Simulation summary

1. F$_6$Mg$_2$Sr [P$\bar{3}$1m, trigonal]: vdW-DF3-opt2 CBM effective mass 0.53 m0
2. CIn$_2$S [I$\bar{4}$2d, tetragonal]: WC calculated minimum direct band gap 0.627 eV
3. ZrNi4Cu [F-43m]: DFT (r2SCAN) electrical resistivity at 300 K 14 μΩ·cm
4. CdMgO$_2$ [R3m, rhombohedral], external pressure of 2 GPa: GW (G₀W₀@r²SCAN) calculated band gap E$_g$ 2.3 eV
5. Al3B2P3As2 [R3m], -1.5% biaxial strain in the (0001) plane: MACE-MPA-0 (machine-learned potential) lowest ω$_{opt}$(Γ) (< 0 if imaginary) 62.60 cm-1
6. LaY2LuO6 [P3m1], -1.5% biaxial strain in the (0001) plane: hybrid DFT (HSE06) calculated minimum direct band gap 5.836 eV, strain-induced change in total energy 5.711 meV per atom, average in-plane stress (σ$_{xx}$ + σ$_{yy}$)/2 (tensile > 0) -4.429 GPa
7. LiRbS [F$\bar{4}$3m, cubic]: DD-RSH-CAM calculated minimum direct band gap 4.557 eV
8. BVO (BiVO$_4$) [I4$_1$/a, tetragonal], in the YVO$_4$ lattice: HSEsol calculated minimum direct band gap 3.034 eV
9. HfZr2TiN4 [Cmmm]: AM05+SOC D(E) averaged from about 0.2 eV below to about 0.2 eV above E$_F$ 0.394 states/eV per atom
10. Y2AuIn [P4/mmm]: DFT (PBEsol) (remark: doubtful) mean Fermi speed 4.272 10⁵ m/s
11. anatase TiO2 [I41/amd]: hybrid DFT (HSE06) calculated minimum direct band gap 3.986 eV [experimental value: smallest direct gap 3.98 eV (anatase, experiment quoted from earlier work)]
12. BrHSnTe [R3m, rhombohedral]: HSE06+D3(BJ) calculated band gap E$_g$ 0.0 eV
13. orthorhombic CuO$_2$Sr, external pressure of 5 GPa: hybrid DFT (HSE06) calculated band gap E$_g$ 0.0 eV [experimental value: CuO2Sr (Cmcm): optical gap 1.42 eV (roughly, for light polarised along the Cu–O chains, at 300 K, by optical absorption and photoreflectance, on a single crystal)]
14. GeSi [P3m1, trigonal], external pressure of 6 GPa: DFT-LDA lowest ω$_{opt}$(Γ) (< 0 if imaginary) 54.96 cm-1
15. Au$_2$BaMgSn [I$\bar{4}$m2, tetragonal]: OFR2 D(E) averaged from about 0.2 eV below to about 0.2 eV above E$_F$ 0.527 states/eV per atom
16. Fe$_2$Pt [Fm$\bar{3}$m, cubic]: hybrid DFT (HSE06) enthalpy of formation 0.0 eV per atom